Simulation summary

crystal  symmetry  case  functional  remark  result  experiment
SnCuLuS3  P21/m  -  DFT-PBEsol  -  atomic volume 20.0 A^3/atom  -
Fe3Al2Pb  P-6m2  -  BEEF-vdW  -  density of states within about 0.2 eV of the Fermi energy 0.417 states/eV per atom; spin polarization near EF -20.95 %; largest atomic spin magnetic moment 1.964 μB  -
Rh3MgB  P63/mmc  -  DFT-HSE06  -  density of states within about 0.2 eV of the Fermi energy 0.517 states/eV per atom  -
ZnPt6Sc  P4/mmm  -  r2SCAN+SOC  -  heat of formation -0.73 eV per atom  -
CsGeSbI6  P312  -  DFT-r2SCAN  doubtful  directionally averaged hole effective mass (harmonic mean) 6.649 m_e  -
MoPtSe4  P-6m2  -  r2SCAN+rVV10  without LO-TO splitting  highest optical phonon frequency at Γ 334 cm^-1  -
CaCu2Zn2  I4/mmm  -  vdW-DF2  -  heat of formation -0.29 eV per atom  -
Mo2VS4  C2/m  -  OFR2  not the ground state  calculated VBM–CBM gap 0.00 eV  -
MgScBa  Imma  -  MS-PBEl  doubtful: it includes the strain energy of another functional's geometry  heat of formation 0.14 eV per atom  -
NbTiSe4  P2/m  -  DFT-r2SCAN  -  density of states within about 0.2 eV of the Fermi energy 0.459 states/eV per atom  -
RbK2H3  Immm  -  DFT-r2SCAN  doubtful  electron effective mass m* 0.54 m_e  -
Sc2O2S  P-3m1  -  DFT-HSE06  -  electron effective mass m* 0.74 m_e  -
VHf3N  Pm-3m  cell parameters taken from Hf3TiN  WC  -  total magnetic moment per atom 0.00 μB per atom  -
GaZnMo4C2  P-6m2  -  DFT (LDA)  -  atomic volume 12.7 A^3/atom  -
CuPt-ordered InAlP2  R3m  at 6 GPa  evGW0@r2SCAN  -  calculated VBM–CBM gap 2.00 eV  In0.5Al0.5P (zincblende random alloy, F-43m): smallest direct gap 2.6 eV (film, low-temperature optical absorption)
NiSrSeO6  P312  P = 4 GPa  DFT (LDA)  -  calculated Eg^dir 1.226 eV  -
A15 Cr3Ge  -  (111) plane strained biaxially by -3%  DFT-PBEsol  -  lowest zone-centre optic mode frequency (negative when imaginary) 167.9 cm^-1  -
GeBi2SeTe3  R3m  -  ωB97X  doubtful  calculated VBM–CBM gap 4.16 eV  -
Al4Cd3ZnMg4  P-43m  -  PET-OMAD-S (machine-learned potential)  -  Voigt–Reuss–Hill shear modulus 18.68 GPa; VRH-averaged elastic modulus E 49.99 GPa; elastic modulus C11 67.45 GPa; elastic modulus C12 43.54 GPa; elastic modulus C44 25.18 GPa; Poisson's ratio (Hill) 0.338  -
Cu2AgIr  P4/mmm  -  PET-OMat-S (machine-learned potential)  -  Voigt–Reuss–Hill shear modulus 55.00 GPa; VRH-averaged elastic modulus E 147.6 GPa; elastic modulus C11 236.3 GPa; elastic modulus C12 116.3 GPa; elastic modulus C13 133.0 GPa; elastic modulus C33 174.6 GPa  -
Ni2SiO4  Fd-3m  +1.6% biaxial strain in the (110) plane  rigid-ion Morse (force field)  -  strain energy Es 5.676 meV/atom; average of the two in-plane principal stresses (tension taken as positive) 5.878 GPa  -
HgMg2O3  P42/mmc  -  PET-MAD-S 1.6 (machine-learned potential)  -  atomic volume 16.9 A^3/atom  -
Ba3Ti2O7  Fmm2  -2.25% uniaxial strain along [010], other dimensions held  DFT-PBEsol  without LO-TO splitting  highest optical phonon frequency at Γ 658 cm^-1  -
CaSrBa2S4  P2/m  ε_[100] = +2.25%, uniaxial  DFT-r2SCAN  -  lowest zone-centre optic mode frequency (negative when imaginary) 68.48 cm^-1  -